We ran MACE-MPA-0 (machine-learned potential) on Lu2TiNbO7 (space group Cmcm) (remark: without LO-TO splitting) and found that its top zone-centre optical mode is 913 cm^-1.
We ran r²SCAN on tetragonal NbNi2Al5 (space group I4/mmm, #139) and found that its ΔH_f is -0.56 eV/atom.
We ran WC on Hf2Pt6C (space group Fm-3m) and found that its density of electronic states g(E) within roughly 0.2 eV on either side of the Fermi level is 0.696 states/eV per atom.
Experimentally, unstrained Mn2V2O7 (beta, monoclinic thortveitite-like, C2/m) has a band gap of 1.75 eV (powder, UV-vis diffuse reflectance). We ran WC+U on beta-Mn2V2O7 (space group C2/m) (-2.4% biaxial strain in the (001) plane, other dimensions held) and found that its calculated E_gap is 1.50 eV.
We ran GGA-PBEsol on YB6 (space group Pm-3m) (+3% uniaxial strain along [111]) and found that its cell volume per atom is 9.7 Å3/atom.
We ran PBEsol+DMFT on Zr4RhPdP2 (space group Pm) and found that its largest persistent d-electron local moment in the paramagnet is 0.029 Bohr magnetons, its max. d-shell μ_inst is 1.232 Bohr magnetons and its quasiparticle mass enhancement factor m*/m_b is 1.009.
When GeMoF6 (space group R-3) is calculated with GGA-PBEsol, the S-wave velocity of the polycrystalline material is 1.748 km s⁻¹ and the elastic-constant Debye temperature T_D is 225.9 K.
When monoclinic ordered Mg0.2Cd0.8S0.6Te0.1Se0.3 (space group Pm, #6) (under 2 GPa) is calculated with GGA-PBEsol, the CBM effective mass is 0.12 m₀.
When tetragonal Sc4CoAg3 (space group P4/mmm, #123) (+1.2% uniaxial deformation along [001]) is calculated with GGA-PBEsol, the density of electronic states g(E) within roughly 0.2 eV on either side of the Fermi level is 0.866 states/eV per atom, the spin polarization near the Fermi level is -3.15 %, the maximum spin magnetic moment on a single atom is 0.639 Bohr magnetons, the magnetocrystalline anisotropy energy (MAE, easy axis positive) is -0.003 meV/atom, the magnetocrystalline anisotropy constant K (K > 0 for an easy axis) is -0.023 MJ/m³ and the element-resolved orbital moment for the most magnetic element is 0.038 Bohr magnetons.
When trigonal ZrNbC2 (space group P-3m1, #164) is calculated with HSE, the bulk modulus B is 282 GPa.
We ran r2SCAN+D3(BJ)-ATM on monoclinic ordered KTa0.5Nb0.5O3 (space group Cm, #8) (+1% uniaxial deformation along [001]) (remark: doubtful) and found that its harmonic mean of the directional hole effective masses is 1.652 m₀.
When trigonal ZnBr2 (space group P-3m1, #164) is calculated with BEEF-vdW, the Hill shear modulus is 6.14 GPa, the VRH Young's modulus is 16.57 GPa, the second-order elastic constant C11 is 46.34 GPa, the second-order elastic constant C12 is 29.24 GPa and the second-order elastic constant C13 is 5.66 GPa.
When tetragonal CaNb2In4 (space group I4/mmm, #139) is calculated with PBEsol+DMFT, the largest persistent d-electron local moment in the paramagnet is 0.290 Bohr magnetons, the max. d-shell μ_inst is 1.808 Bohr magnetons and the quasiparticle mass enhancement factor m*/m_b is 1.222.
When Ag2O (Pn-3m) is measured, the formation enthalpy is -31.05 kJ/mol, or -0.1073 eV/atom (298.15 K). We ran AM05 on orthorhombic Ag2O (space group Pnma, #62) (remark: doubtful: it includes the strain energy of another functional's geometry) and found that its ΔH_f is 0.00 eV/atom.
When tetragonal Ba2CuFeO3S (space group P4/nmm, #129) (using the Sr2CuFeO3S cell parameters) is calculated with r²SCAN, the calculated E_gap is 0.00 eV.
We ran GGA-PBEsol on tetragonal ordered Ta4NbMo0.5W0.5 (space group I4/mmm, #139) and found that its cell volume per atom is 17.2 Å3/atom.